[r2SCAN] InAlN₂ (space group R3m, #160) (remark: without LO-TO splitting): highest zone-center phonon frequency = 792 cm⁻¹
[PBEsol] Li2PbSnCl6 (space group R3): formation energy = -1.42 eV per atom
[HSE06] C₃Si₅ (space group I4̄2m, #121): volume = 12.3 Å³ per atom
[AM05] Ba3GaO (space group Pm-3m): density of states within about 0.4 eV of the Fermi level = 0.804 states/eV per atom
[LDA] NaGaSe₂ (space group I4̄2d, #122): hole mass (harmonic mean over directions) = 0.424 m_e
[r2SCAN] Hf₂MoRu (space group P4/mmm, #123): bulk modulus = 188 GPa
[PBEsol] SbB₃N₄ (space group P4̄m2, #115): density of states within about 0.2 eV of the Fermi level = 0.179 states/eV per atom
[r2SCAN] Zr₂HfTi₃O₂ (space group Imm2, #44): formation energy = -1.53 eV per atom
[OFR2] Sn₂Si₇C (space group R3m, #160), -1.5% biaxial strain in the (0001) plane: density of states within about 0.2 eV of the Fermi level = 0.111 states/eV per atom
[HSE06] SnGe₂ (space group P3̄m1, #164), -1% biaxial strain in the (0001) plane: volume = 26.4 Å³ per atom
[HSEsol+SOC] NaAgO₂ (space group C2/c, #15): lowest optical phonon at the zone centre (negative if imaginary) = 119.4 cm⁻¹
[LDA] CaTlInBr₂Cl₂ (space group Cm, #8) (remark: doubtful: it relaxed to a cell whose proportions differ from the given one's by over 8%): hole mass (harmonic mean over directions) = 0.746 m_e
[HSE06] lonsdaleite (C) (space group P63/mmc), started as lonsdaleite: computed band gap = 4.49 eV [expt.: C (diamond, Fd-3m): band gap = 5.47 eV]
[PET-OMAD-S (machine-learned potential)] HfV₂Ga₄ (space group I4/mmm, #139): volume = 14.9 Å³ per atom
[LC-ωPBE] GeSi7 (space group Cm), -0.8% biaxial strain in the (001) plane: computed band gap = 5.18 eV
[HSE06] Pb₂HfSnO₆ (space group Imm2, #44): computed smallest direct gap = 3.214 eV
[HSE06] Pt₄InGa₃Ge₄ (space group P4̄3m, #215): formation energy = -0.54 eV per atom
[PET-OMAD-S (machine-learned potential)] TaW3 (space group Immm): formation energy = -0.07 eV per atom
[r2SCAN] Ba2SnO4 (space group Pbam), on the lattice of Ba2PtO4 (remark: without LO-TO splitting): highest zone-center phonon frequency = 605 cm⁻¹
[PBEsol] CoRh₂Zn (space group Cmmm, #65), on the lattice of IrRh2Zn: computed band gap = 0.00 eV
[HSE06] Sc4La3BiO12 (space group P1), -2% biaxial strain in the (001) plane: computed smallest direct gap = 4.648 eV
[HISS] ZrCuGe (space group P63/mmc): bulk modulus = 146 GPa
[r2SCAN] Ca₂Al₄SeS₇ (space group Pm, #6): mean electronic relative permittivity = 4.609, long-wavelength refractive index (mean over directions) = 2.147
[PBEsol] Zr3Ti3AgIn (space group R3): volume = 18.9 Å³ per atom
[HSE06] Sr₂MnSnO₆ (space group I4/m, #87), -1.2% biaxial strain in the (001) plane: lattice constant a = 5.442 Å, lattice constant c = 7.972 Å, density = 6.258 g/cm³, mean distance to the nearest neighbour = 2.038 Å, shortest distance from O to its first shell of neighbours = 1.879 Å, longest distance from O to its first shell of neighbours = 2.067 Å
[WC] CaCu4In (space group F-43m): density of states within about 0.2 eV of the Fermi level = 0.484 states/eV per atom
[HSE06] strontium pyrotantalate (space group C2/m, #12): mean distance from Ta to its 4 nearest neighbours = 1.879 Å
[PBEsol] MoRh6Ga (space group P4/mmm): bulk modulus = 274 GPa
[r2SCAN-L] WNi₃ (space group Pm3̄n, #223): density of states within about 0.2 eV of the Fermi level = 0.270 states/eV per atom
[r2SCAN+D4] AuPS₂ (space group Pm, #6): computed smallest direct gap = 1.058 eV
[WC] C15 TiCo₂ (remark: without LO-TO splitting): highest zone-center phonon frequency = 380 cm⁻¹
[HSE06] K₄HClBr₂ (space group P2/m, #10), +2.25% biaxial strain in the (001) plane: computed smallest direct gap = 4.944 eV